Simulation summary

According to optB88-vdW, molybdenum rhenium sulfide (Mo3ReS8) (P-6m2) (ε_biax = +2.4% in the (0001) plane) (remark: doubtful) has a density of states within about 0.4 eV of the Fermi level of 0.279 states/eV per atom. At the SevenNet-l3i5 (machine-learned potential) level, barium tantalum ruthenium oxide (Ba3TaRu2O9) (P4/mmm) (remark: not the ground state) shows a shear modulus (Hill average) of 67.76 GPa, a Young's modulus (Hill average) of 176.2 GPa, an elastic constant C11 of 276.7 GPa, an elastic constant C12 of 117.6 GPa, an elastic constant C13 of 100.6 GPa and an elastic constant C33 of 174.8 GPa. According to DFT (PBE), a two-dimensional (2D) nanosheet of NiPS3 (nickel hexathiohypodiphosphate) (remark: not the ground state) has a lattice constant a of 5.838 Å, a mean distance to the nearest neighbour of 2.141 Å and a height between the outermost atoms of 3.054 Å. According to TPSS, 6H-carborundum (P63mc) has a computed band gap of 1.99 eV. Experimentally, it has a band gap of 2.9 eV (6H, 298 K). At the r2SCAN meta-GGA level, RbMnNiF6 (Imma) shows a magnetic moment of 0.22 μB/atom. At the HSE06 hybrid DFT level, Mg3ZnS4 (Pm-3m) (at 6 GPa) shows a computed smallest direct gap of 1.539 eV. According to DFT-LDA, Si2SbAsTe5 (P3m1) (ordered P3m1 structure with 10% unlike-atom pairs) (remark: doubtful: it includes the strain energy of another functional's geometry) has a formation energy of 0.05 eV/atom. According to HSE06 hybrid DFT, a two-dimensional (2D) nanosheet of ScGeBiTe4 has a computed smallest direct gap of 1.280 eV. According to DFT-LDA, CuS (P42/mmc) (-1% uniaxial strain along [110]) has a volume of 17.0 Å³/atom. In experiments on unstrained CuS (P63/mmc), the volume is 16.96 Å³/atom (295 K, diffraction). At the MEAM (force field) level, Ca (Im-3m) shows an energy relative to the fcc structure of 26.20 meV/atom. According to MACE-MPA-0 (machine-learned potential), PbAs2O6 (P-31m) has a volume of 13.3 Å³/atom. At the HSEsol level, scheelite (calcium wolframate) (external pressure of 6 GPa) shows a computed smallest direct gap of 5.626 eV. At the WC level, RuNi (P3m1) shows a magnetic moment of 0.00 μB/atom. According to WC, wurtzite AlSb (P63mc) (+1.6% biaxial strain in the (0001) plane) has a computed band gap of 0.71 eV. Experiment gives unstrained AlSb (cubic, F-43m) a band gap of 1.62 eV (298 K). At the r2SCAN meta-GGA level, Ba2SrTi3O9 (Amm2) shows a formation energy of -3.47 eV/atom. At the DFT (PBEsol) level, B2 nickel monoaluminide (Pm-3m) (ε_[111] = -1%, uniaxial) shows a lattice constant a of 2.857 Å, a density of 6.101 g/cm³, a mean distance to the nearest neighbour of 2.454 Å, a shortest distance from Ni to its first shell of neighbours of 2.454 Å, a longest distance from Ni to its first shell of neighbours of 2.481 Å and a mean transverse strain of 0.204 %. When unstrained NiAl (CsCl type, Pm-3m) is measured, a = 2.86 Å. When unstrained NiAl (Pm-3m) is measured, the density is 5.9 g/cm³ (298 K).